CdPb2SnS4 (C2/m), on the lattice of MgPb2SnS4 by HSE06 -> calculated band-gap energy 0.7 eV
strontium nickelate (SrNiO3) (P63mc, No. 186), -0.75% isotropic strain within the (11-20) plane by PBEsol (remark: doubtful) -> electron effective mass 1.42 m_e
GeBi2S2Te2 (Pmm2), at 0.5 GPa by r2SCAN -> cell volume per atom 31 Å³/atom
magnesium platinum silicide Mg2Pt3Si (R-3m, No. 166) by PET-OMat-S (machine-learned potential) (remark: without LO-TO splitting) -> highest Γ-point phonon frequency 364 cm⁻¹
rutile SnO2 (P42/mnm) by rSCAN -> cell volume per atom 12 Å³/atom [observed: volume = 11.92 Å³/atom (diffraction)]
Al6 As6 Ga1 In3 Sb4 (C2, No. 5), +1% [100] uniaxial strain by HSE06 -> calculated minimum direct energy gap 1.355 eV, strain energy per atom 0.524 meV per atom, σ_uniaxial (tensile > 0) 0.663 GPa
Mg3Zn3Se5Te (P3m1) by r2SCAN -> electron effective mass 0.18 m_e
HfTiVTe6 (P3m1) by rev-vdW-DF2 -> cell volume per atom 27 Å³/atom
lithium cadmium germanide Li2CdGe (Fm-3m, No. 225) by LDA -> B_0 56 GPa
SbS (P-3m1), -1% biaxial strain in the (0001) plane by PBEsol+D3 (remark: doubtful: it relaxed to a cell whose proportions differ from the given one's by over 8%) -> cell volume per atom 24 Å³/atom
TaCuSi (P63/mmc) by PBEsol -> mean density of states in a window of roughly ±0.2 eV centred on E_F 0.307 states/eV per atom, Voigt–Reuss–Hill shear modulus 100.3 GPa, modulus of elasticity (Hill average) 258.3 GPa, single-crystal elastic constant C11 350.2 GPa, single-crystal elastic constant C12 154.7 GPa, single-crystal elastic constant C13 151.5 GPa
Ag1 C1 N1 O1 (Pm, No. 6) by LDA -> ΔH_f 0.3 eV atom⁻¹
Ge1 Mg1 Na2 S4 (I-42m, No. 121) by PBEsol -> ΔH_f -1.0 eV atom⁻¹
Mg-Ti-Pt-Zn compound MgTi2Pt4Zn (R-3m, No. 166) by PBEsol -> cell volume per atom 15 Å³/atom
As1 Rh4 Sb3 Zr4 (P-43m, No. 215) by PBEsol -> ΔH_f -1.0 eV atom⁻¹
palladium selenide Pd6Se (R-3m, No. 166), uniaxial strain ∥ [1-100]: +2%, transverse dimensions constant by r2SCAN (remark: doubtful: the average over energy may be far from the value at the Fermi level itself, and can even change the other way) -> mean density of states in a window of roughly ±0.2 eV centred on E_F 0.805 states/eV per atom
cesium tin oxide Cs2SnO2 (P-1, No. 2) by MACE-MPA-0 (machine-learned potential) -> ΔH_f -1.5 eV atom⁻¹
manganese aluminum boride MAB phase, -1.2% isotropic strain within the (100) plane by HISS -> net spin moment 0.3 Bohr magnetons per atom
barium lanthanum selenide BaLa5Se8 (I-4, No. 82), keeping the BaLa5S8 lattice by SevenNet-0 (machine-learned potential) -> B_0 102 GPa
ruthenium iron phosphide RuFeP4 (P2/m, No. 10), (001) biaxial strain, ε_∥ = +2%, ε_⊥ = 0 by r2SCAN -> electron effective mass 1.17 m_e
Br1 Rh1 S1 (P3m1, No. 156) by BEEF-vdW -> ΔH_f -0.5 eV atom⁻¹
Hg1 Pb1 Se1 Te1 (P3m1, No. 156) by PBEsol -> cell volume per atom 36 Å³/atom
Mo2C (Pbcn), +0.5% biaxial strain in the (100) plane by r2SCAN -> mean density of states in a window of roughly ±0.4 eV centred on E_F 0.541 states/eV per atom, strain energy per atom 0.795 meV per atom, mean in-plane normal stress in the tension-positive convention 2.266 GPa
C5H8NO3PS (P21/c, No. 14), pressure: 3 GPa by MACE-MPA-0+D3(BJ) (machine-learned potential) (remark: doubtful: it relaxed to a cell whose proportions differ from the given one's by over 8%; without LO-TO splitting) -> highest Γ-point phonon frequency 3191 cm⁻¹
nickel tin phosphide Ni5SnP (P4/mmm, No. 123) by r2SCAN -> mean density of states in a window of roughly ±0.2 eV centred on E_F 0.569 states/eV per atom, Voigt–Reuss–Hill shear modulus 68.21 GPa, modulus of elasticity (Hill average) 183.1 GPa, single-crystal elastic constant C11 278.8 GPa, single-crystal elastic constant C12 157.1 GPa, single-crystal elastic constant C13 147.7 GPa
molybdenum diphosphide (MoP2) (Cmc21, No. 36) by PBEsol+SOC -> mean density of states in a window of roughly ±0.2 eV centred on E_F 0.174 states/eV per atom
lithium silver fluoride Li2AgF3 (P-3m1, No. 164), pressure: 6 GPa by LDA -> cell volume per atom 9 Å³/atom
Cd2 Mg2 S1 Se3 (P3m1, No. 156) by WC -> ΔH_f -0.9 eV atom⁻¹
C1 Gd2 N2 O2 (P-3m1, No. 164) by DD-RSH-CAM -> calculated band-gap energy 5.8 eV
Cr-Cu compound CrCu7 (Fm-3m, No. 225) by r2SCAN -> mean density of states in a window of roughly ±0.2 eV centred on E_F 0.327 states/eV per atom, spin polarization near the Fermi level -26.10 %, largest local spin magnetic moment μ_spin 3.564 μ_B
beryllium telluride (BeTe) (F-43m, No. 216), -2.4% [110] uniaxial strain by GLLB-SC -> electron effective mass 0.36 m_e
Ag2Si3 (P-3m1) by PET-OMAD-S (machine-learned potential) -> B_0 87 GPa